Simulation summary

| crystal | space group | system | method | remark | result | lab value |
|---|---|---|---|---|---|---|
| S2 W1 | - | freestanding sheet, biaxial strain ε∥ = +1.2% | DFT (PBEsol) | - | electron affinity 4.01 eV | - |
| c-ZrO₂ | - | - | DFT (PBE) | - | volume 11.2 Å³ per atom | volume = 10.99 Å³/atom (diffraction) |
| Ga2 Se1 Te1 | #160 | (0001) in-plane biaxial strain of -2.25% | DFT-LDA | without LO-TO splitting | highest Γ-point phonon frequency 308 cm⁻¹ | - |
| Cr2 Mn2 O7 | #43 | - | PBE+U | - | net magnetic moment μ 1.09 μ_B/atom | - |
| Cd1 Mg2 O4 Zn1 | #156 | P3m1 chemical order, 30% hetero-pairs | DFT (PBEsol) | doubtful: it includes the strain energy of another functional's geometry | ΔE relative to the P3m1 ordered structure (20% unlike pairs) 2.750 meV/atom | - |
| Ti4SiC | Imma | - | r2SCAN meta-GGA | doubtful: it includes the strain energy of another functional's geometry | E_form -0.34 eV atom⁻¹ | - |
| Fe1 S6 Ta3 | #182 | -1.5% strain applied along the [0001] axis | DFT (PBEsol) | - | theoretical band gap 0.00 eV | unstrained Fe1 S6 Ta3 (P6322): band gap = 0 eV (metallic, no gap) |
| Hf1 O6 Sn3 | #123 | - | DFT-LDA | - | volume 13.3 Å³ per atom | - |